Calculated properties

| formula | symmetry | theory | V/N [Å3/atom] | experiment |
|---|---|---|---|---|
| TlLa(SeO3)2 | C2/c | r²SCAN | 17.7 | - |
| monoclinic YScMn2Si2C | Cm | r²SCAN | 15.5 | - |
| In5Ga | Cmmm | r²SCAN | 25.0 | - |
| monoclinic C2H10Co2F4N2O6P2 | C2/c | r2SCAN+rVV10 | 9.6 | volume 9.87 Å³/atom (100 K, diffraction) |